How well do first-principles methods describe C40 VSi2 (P6422)?

Shear modulus. Calculations give 148.8 GPa with MACE-MPA-0 (machine-learned potential), 156 GPa with DFT-PBEsol, 165 GPa with r²SCAN+rVV10, 134.4 GPa with PET-OMat-S (machine-learned potential), 163 GPa with DFT-r2SCAN, 164.5 GPa with DFT (LDA) and 148.4 GPa with DFT-PBE. In the lab it is 147.9 GPa (single crystal, Hill average of measured single-crystal elastic constants).

Transverse speed of sound. Calculations give 5.79 km/s with SCAN, 5.64 km/s with DFT-PBE, 5.31 km/s with BLYP, 5.65 km/s with vdW-DF3-opt2, 5.75 km/s with DFT (LDA), 5.65 km/s with rVV10, 5.629 km/s with MACE-MPA-0 (machine-learned potential), 5.92 km/s with LAK, 5.53 km/s with optB88-vdW, 5.753 km/s with DFT-PBEsol, 5.68 km/s with vdW-DF-cx, 5.94 km/s with r²SCAN+D3, 5.79 km/s with revTPSS and 5.854 km/s with DFT-r2SCAN. In the lab it is 5.54 km/s (by ultrasonic measurement) and 5.535 km/s (ultrasonic).

Resistivity at 300 K. Calculations give 50.38 μΩ cm with DFT-r2SCAN and 47.62 μΩ cm with DFT-PBEsol. Measurements give 66.5 μΩ cm (293 K) and 67 μΩ cm.

Debye temperature. Calculations give 787 K with B3LYP, 800 K with vdW-DF-cx, 818 K with SCAN, 823 K with PBE+D3, 877 K with r²SCAN0, 850 K with PBE0, 819 K with DFT (LDA), 831 K with r²SCAN+rVV10, 839 K with DFT-HSE06, 779 K with RPBE, 813.4 K with DFT-PBEsol, 819 K with revTPSS, 790 K with DFT-PBE and 826 K with DFT-r2SCAN. Measurements give 665 K (calorimetric, low-temperature specific heat).

Young's modulus. Calculations give 347 GPa with DFT-PBE, 367 GPa with DFT-PBEsol, 365.7 GPa with MACE-MPA-0 (machine-learned potential), 384 GPa with r²SCAN+rVV10, 319.9 GPa with PET-OMat-S (machine-learned potential), 384.3 GPa with DFT (LDA) and 379 GPa with DFT-r2SCAN. Experiment gives 331 GPa.

Poisson's ratio. Calculations give 0.168 with DFT (LDA), 0.172 with DFT-PBEsol, 0.165 with DFT-r2SCAN, 0.229 with MACE-MPA-0 (machine-learned potential) and 0.169 with DFT-PBE. In the lab it is 0.158 (single crystal, Hill average of measured single-crystal elastic constants) and 0.167.